{"compound": "C3H6NSb", "space_group": "C2/c", "system": "at 3 GPa", "method": "HSE06+D3(BJ)", "calculated minimum direct energy gap [eV]": 4.164}
{"compound": "tetragonal CuMnZn6", "space_group": "P4/mmm, no. 123", "system": "+1% (001) biaxial strain", "method": "PBEsol+SOC", "magnetization M [μ_B/atom]": 0.4}
{"compound": "Pb3HgTe4", "space_group": "P4/mmm", "method": "GFN1-xTB (tight binding)", "single-crystal elastic constant C44 [GPa]": 15.09, "VRH Poisson's ratio": 0.286, "longitudinal sound speed in the polycrystalline material [km/s]": 3.953, "vt (polycrystal) [km/s]": 2.165, "Debye temperature (elastic) [K]": 232.3}
{"compound": "orthorhombic F4NiSr", "space_group": "Cmcm, no. 63", "method": "DFT-PBEsol", "mean atomic volume [Å^3/atom]": 14}
{"compound": "triclinic C6H22Br4N2Sn", "space_group": "P-1, no. 2", "system": "pressure: 2 GPa", "method": "r2SCAN+D3(BJ)", "lowest optical-branch frequency at the BZ center (negative for an imaginary mode) [1/cm]": 40.60}
{"compound": "rhombohedral FeNa2O6Ru", "space_group": "R-3, no. 148", "method": "DFT-PBEsol", "density of states within about 0.2 eV of the Fermi energy [states/eV per atom]": 0.578, "DOS spin polarization near EF [%]": -4.69, "largest local spin magnetic moment μ_spin [μ_B]": 2.185}
{"compound": "orthorhombic Br4CN2S3", "space_group": "Pna21, no. 33", "system": "pressure: 1 GPa", "method": "HSE06+D3(BJ)", "CBM effective mass [m_0]": 4.32}
{"compound": "tetragonal CrS4Zn2", "space_group": "I-42m, no. 121", "method": "hybrid DFT (HSE06)", "calculated energy gap [eV]": 2.1}
{"compound": "rhombohedral CoMg2Zn3", "space_group": "R-3m, no. 166", "method": "MACE-MPA-0 (machine-learned potential)", "ΔHf [eV/atom]": -0.1}
{"compound": "Heusler AlCo2Nb", "method": "RPA@PBEsol", "remark": "doubtful: it includes the strain energy of another functional's geometry", "ΔHf [eV/atom]": -0.4}
{"compound": "ilmenite CdO3Ti", "method": "DFT (LDA)", "mean atomic volume [Å^3/atom]": 11, "experiment": "volume 11.85 Å³/atom (diffraction)"}
{"compound": "orthorhombic HfO8Sn3", "space_group": "C222, no. 21", "method": "DFT-PBEsol", "bulk modulus K [GPa]": 162}
{"compound": "tetragonal HoNi9Si2", "space_group": "I41/amd, no. 141", "method": "DFT-PBE", "a-axis length [Å]": 9.743, "cell length c [Å]": 6.142}
{"compound": "hexagonal GaGeMg4Pt2", "space_group": "P-6m2, no. 187", "method": "LAK", "calculated energy gap [eV]": 0.0}
{"compound": "orthorhombic Co3NiTi4", "space_group": "Amm2, no. 38", "method": "DFT (r2SCAN)", "density of states within about 0.2 eV of the Fermi energy [states/eV per atom]": 0.710}
{"compound": "orthorhombic Bi2Se3", "space_group": "Pnma", "system": "+0.75% uniaxial strain along [010]", "method": "GFN1-xTB (tight binding)", "remark": "doubtful: it relaxed to a cell whose proportions differ from the given one's by over 8%", "strain energy Es [meV atom⁻¹]": 0.273, "σ (uniaxial, tension positive) [GPa]": 0.462}